Computed values

compound  space group  system  method  volume [Å³/atom]  lab value
Zr6IrSb2  P-62m  -  DFT (PBEsol)  21.2  -
SnClF3  Cmcm, orthorhombic  under an applied pressure of 3 GPa  DFT-LDA  15.3  -
SnHgZnTe3  I4mm, tetragonal  under an applied pressure of 1 GPa  SevenNet-0 (machine-learned potential)  28.1  -
BaScIn2O6  R-3  -  r2SCAN meta-GGA  15.5  -
BaLaNS  Pca21, orthorhombic  -  DFT (PBEsol)  27.2  -
Pd9CuSn2  P4/mmm, tetragonal  -1% strain applied along the [110] axis  r2SCAN meta-GGA  15.5  -
LaCu7O12  Im-3, cubic  -  DFT (PBEsol)  9.7  -
C16H11N3  P-1, triclinic  -  HSE06+D3  9.8  volume 9.89 Å³/atom (293 K, diffraction)
Ta2Nb9  C2/m, monoclinic  +3% strain applied along the [001] axis  DFT (PBEsol)  17.6  -
Gd2S3-type Y2O3  Pnma, orthorhombic  biaxially strained by +0.8% in the (001) plane  PET-MAD-S 1.6 (machine-learned potential)  13.0  unstrained Y2O3 (Ia-3): volume 14.81 Å³/atom (diffraction)
NaMg2AlSeS3  Cm  -1% biaxial strain in the (010) plane  HSE06 hybrid DFT  23.3  -
alpha-Ti  -  biaxially strained by -0.5% in the (11-20) plane  DFT (PBEsol)  16.5  unstrained Ti (P63/mmc): volume 17.66 Å³/atom (diffraction)